When Y$_{2}$Se$_{3}$S [P1] is calculated with DFT-r2SCAN, the calculated band gap is 1.9 eV.

We ran HSE06+D3 on a sheet of tetragonal BiOBr [P4/nmm] (2 layers) and found that its calculated band gap is 3.3 eV. When bulk BiOBr (P4/nmm) is measured, the band gap is 2.65 eV (powder, diffuse-reflectance absorption edge).